{"formula": "C12H11Cl3CoN6", "sg": "P-1", "xc": "DFT (LDA)", "total magnetic moment per atom [Bohr magnetons per atom]": 0.09}
{"formula": "quaternary Heusler CrFeCoGe", "sg": "F-43m", "xc": "r²SCAN+rVV10", "total magnetic moment per atom [Bohr magnetons per atom]": 0.75, "observed": "saturation moment per atom = 0.7625 μB (polycrystal, 1.8 K, VSM)"}
{"formula": "PbVF6", "sg": "R-3m", "xc": "GAM", "total magnetic moment per atom [Bohr magnetons per atom]": 0.12}
{"formula": "HfZrVS6", "sg": "R3", "xc": "HSE06+D3(BJ)", "total magnetic moment per atom [Bohr magnetons per atom]": 0.12}
{"formula": "Fe4Pt3Ni", "sg": "Pmmm", "xc": "DFT (r2SCAN)", "total magnetic moment per atom [Bohr magnetons per atom]": 1.78}
{"formula": "VPtSe2Te2", "sg": "P-6m2", "xc": "DFT (PBEsol)", "total magnetic moment per atom [Bohr magnetons per atom]": 0.10}
{"formula": "Mg2ScCrO6", "sg": "C2/m", "case": "at the lattice parameters of Mg2ScMoO6", "xc": "DFT (PBEsol)", "total magnetic moment per atom [Bohr magnetons per atom]": 0.10}
{"formula": "Co6PtPd", "sg": "P4/mmm", "xc": "DFT (PBEsol)", "total magnetic moment per atom [Bohr magnetons per atom]": 1.38}
{"formula": "Sr2CuCrO3S", "sg": "Pmmn", "case": "AFM ↑↑↓↓", "xc": "DFT (r2SCAN)", "total magnetic moment per atom [Bohr magnetons per atom]": 0.00}
{"formula": "Fe3Sn", "sg": "P63/mmc", "case": "+0.5% [1-100] uniaxial strain", "xc": "DFT (PBEsol)", "total magnetic moment per atom [Bohr magnetons per atom]": 1.64, "observed": "Fe3Sn (P63/mmc): net moment = 1.7 μB/atom (at 2 K, by SQUID magnetometry, on a single crystal)"}
{"formula": "BaV2SnO6", "sg": "P4/mmm", "xc": "WC", "total magnetic moment per atom [Bohr magnetons per atom]": 0.08}
{"formula": "PuGe", "sg": "Pnma", "xc": "DFT (LDA)", "total magnetic moment per atom [Bohr magnetons per atom]": 2.80}